First-principles data

crystal	space group	case	theory	remark	result	lab value
YZn$_2$Al	R$\bar{3}$m, #166	-	PBEsol	-	lowest optical phonon at the zone centre (negative if imaginary) 120.3 cm⁻¹; resistivity from phonons at 300 K (in the basal plane) 25.39 μΩ cm; resistivity from phonons at 300 K (along c) 27.66 μΩ cm; electron-phonon coupling constant λ 0.559; electrons' mean free path at 300 K 4.865 nm	-
Y$_3$MoO$_6$	R$\bar{3}$, #148	-	HISS	-	volume 14 Å³/atom	-
MgZn$_2$Cl$_6$	C2/m, #12	-	HSE06+D3(BJ)	-	volume 21 Å³/atom	-
Ga$_2$Se$_2$Te	I4$_1$md, #109	uniaxial strain ε = -2% along [001]	r²SCAN	-	mean transverse strain 0.341 %	-
CsAlSeS	Ama2, #40	uniaxial strain ε = -0.5% along [001]	PBEsol	-	static dielectric constant 7	-
La$_2$Pb$_2$S$_3$OCl$_2$	Pm, #6	-	PBEsol	-	lattice constant a 6.863 Å; lattice constant b 4.108 Å; lattice constant c 10.70 Å; density 4.966 g/cm³; mean distance to the nearest neighbour 2.624 Å; β of the conventional cell 104.1 °	-
AgCu$_2$I$_4$	P$\bar{4}$2m, #111	-	optB86b-vdW	-	density of states within about 0.2 eV of the Fermi level 0.777 states/eV per atom	-
Pd2InF8	C2/m	+0.5% uniaxial strain along [010]	HISS	-	volume 14 Å³/atom	-
Sc4GeO8	C2/m	-	PBEsol	doubtful	hole mass (harmonic mean over directions) 6.345 m_e	-
NaTlS	P3m1, #156	-	HSE06	-	elastic constant C13 2.70 GPa; elastic constant C33 16.02 GPa; elastic constant C44 1.97 GPa; Poisson's ratio (Hill average) 0.289; longitudinal speed of sound in a polycrystal 1.799 km/s; transverse speed of sound in a polycrystal 0.980 km/s	-
ZrRu$_2$Sn	Fm$\bar{3}$m, #225	-	r²SCAN	without LO-TO splitting	highest zone-center phonon 215 cm-1	-
Mg$_2$CdTe$_3$	Cmc2$_1$, #36	-	HSE06	-	computed band gap 2.7 eV	-
La$_3$GaC	Pm$\bar{3}$m, #221	same cell size and shape as Gd$_3$GaC	r²SCAN	-	lowest optical phonon at the zone centre (negative if imaginary) -293.3 cm⁻¹	-
InGa$_6$As$_7$	I$\bar{4}$m2, #119	-	r²SCAN	-	electron effective mass 0.04 m_e	-
LiSc$_2$NbO$_6$	R3, #146	(0001) biaxial strain, ε = +3%	HSE06	-	computed band gap 5.4 eV	-
YAl$_2$	P6/mmm, #191	-	HSE06	-	volume 21 Å³/atom	-
Sr2InTaO6	C2/m	-	PBEsol	-	lowest optical phonon at the zone centre (negative if imaginary) 72.90 cm⁻¹	-
LiInP	P-3m1	-	PBEsol	-	hole mass (harmonic mean over directions) 0.164 m_e; shear modulus (Hill average) 33.06 GPa; Young's modulus (Hill average) 81.50 GPa; elastic constant C11 99.54 GPa; elastic constant C12 24.50 GPa	-
Ti$_2$Se	P6$_3$/mmc, #194	-	PET-OMAD-S (machine-learned potential)	without LO-TO splitting	highest zone-center phonon 328 cm-1	-
stannite Cu$_2$CoGeSe$_4$	-	-	r2SCAN+rVV10	-	largest spin moment on one atom 2.294 μB	-
Sr2MgGa7	C222	-	PBEsol	doubtful: the cell and its end members may not have kept one structure	energy of mixing from SrGa4 and SrMg4 in the I4/mmm structure -39.26 meV/atom	-
Ba2PdO4	Cmmm	-	SevenNet-l3i5 (machine-learned potential)	-	lowest optical phonon at the zone centre (negative if imaginary) 66.85 cm⁻¹	-
Ba$_3$P$_2$S$_8$	R$\bar{3}$m, #166	-	PBEsol	-	volume 24 Å³/atom	-
BaSr3Zn2	P4mm	-	PBEsol	-	computed band gap 0.0 eV	-
HfPt$_2$Si$_2$	I4/mmm, #139	same cell size and shape as HfNi$_2$Si$_2$	HSE06	without LO-TO splitting	highest zone-center phonon 779 cm-1	-
MnInSi	Pmmm, #47	-	PBEsol	-	density of states within about 0.4 eV of the Fermi level 0.733 states/eV per atom; highest zone-centre vibration of the computed cell 309.8 cm⁻¹; largest spin moment on one atom 1.380 μB	-
Rb$_2$Ag$_2$ThS$_4$	C2/m, #12	-	PET-OMat-S (machine-learned potential)	-	formation energy -1.2 eV/atom	-
body-centered cubic Ta	-	uniaxial strain ε = -1.2% along [111]	HSE06	-	computed band gap 0.0 eV	unstrained Ta (Im-3m): band gap 0 eV (a metal, no gap)
ordered Sn$_{0.5}$Ge$_{0.5}$S$_{0.25}$Te$_{0.75}$	R3m, #160	(0001) biaxial strain, ε = +1.5%	r²SCAN	-	computed band gap 0.6 eV	-
ZrTi$_5$O$_6$	P$\bar{6}$2m, #189	-	r²SCAN	-	density of states within about 0.4 eV of the Fermi level 0.197 states/eV per atom; highest zone-centre vibration of the computed cell 597.5 cm⁻¹; energy of mixing from TiO and ZrO in the P-62m structure 26.94 meV/atom	-
CaMgSi$_2$Ge	Pm, #6	-	PET-OMAD-S (machine-learned potential)	-	volume 23 Å³/atom	-
D022 TaAl$_3$	-	-	HSE06	-	volume 16 Å³/atom	volume 15.75 Å³/atom (293 K, diffraction)